| compound | space group | system | functional | result | experiment |
|---|---|---|---|---|---|
| PoGa2S4 | I4/m, No. 87 | +1.2% (001) biaxial strain | HSE06 | calculated smallest valence-to-conduction band gap at the same k-point 2.837 eV | - |
| ordered Ga0.75Al0.25As0.5Sb0.5 | Pmm2, No. 25 | +0.8% (100) biaxial strain | TASK | calculated smallest valence-to-conduction band gap at the same k-point 0.907 eV | - |
| TiSiC2 | P3m1, No. 156 | [0001] axis strained by -3%, remaining dimensions unchanged | HSE06 | calculated smallest valence-to-conduction band gap at the same k-point 1.730 eV; strain-induced change in total energy 7.619 meV per atom; tension-positive uniaxial stress -6.363 GPa | - |
| InGa4P5 | R3m | - | PBEsol | calculated smallest valence-to-conduction band gap at the same k-point 1.098 eV | - |
| NaNb3O8 | C2/c | - | HSE06 | calculated smallest valence-to-conduction band gap at the same k-point 4.539 eV | - |
| Ca4SnTe5 | I4/mmm | - | HSE06 | calculated smallest valence-to-conduction band gap at the same k-point 1.038 eV; hole effective mass (harmonic mean over directions) 0.113 m₀ | - |
| pyrite-type MgO2 | - | - | HSE06 | calculated smallest valence-to-conduction band gap at the same k-point 6.690 eV | MgO2 (Pa-3): optical gap = 4.41 eV (nanostructure, UV-Vis absorption) |
| Pb7Se5Te2 | R-3m | - | HSE06 | calculated smallest valence-to-conduction band gap at the same k-point 0.796 eV | - |
| Zn2SrN2 | P-3m1, No. 164 | - | SOGGA11-X | calculated smallest valence-to-conduction band gap at the same k-point 3.357 eV | band gap = 1.6 eV (powder) |
| Sc2Se3 | Immm, No. 71 | - | revM06 | calculated smallest valence-to-conduction band gap at the same k-point 3.837 eV | Sc2Se3 (Fddd): band gap = 2.13 eV |
| ordered In0.8Al0.2P0.6As0.4 | R3m, No. 160 | - | DD-r2SCANH | calculated smallest valence-to-conduction band gap at the same k-point 1.304 eV | - |
| La2SrS2F4 | I4/mmm, No. 139 | +0.5% (001) biaxial strain | GW (G0W0 from HSE06) | calculated smallest valence-to-conduction band gap at the same k-point 3.675 eV | - |
| HfAg3NaS4 | P-43m, No. 215 | strained +3.38% in shear between [001] and [110] | HSE06 | calculated smallest valence-to-conduction band gap at the same k-point 2.920 eV | - |
| ordered Mg0.5Cd0.25Zn0.25Te | R3m, No. 160 | - | mBJ | calculated smallest valence-to-conduction band gap at the same k-point 2.169 eV | - |
| ZrZnO3 | Pnma, No. 62 | - | OFR2 | calculated smallest valence-to-conduction band gap at the same k-point 3.211 eV | - |
| NbFr2SeCl5 | I4mm, No. 107 | [001] axis strained uniaxially by +3% | PBEsol | calculated smallest valence-to-conduction band gap at the same k-point 1.696 eV | - |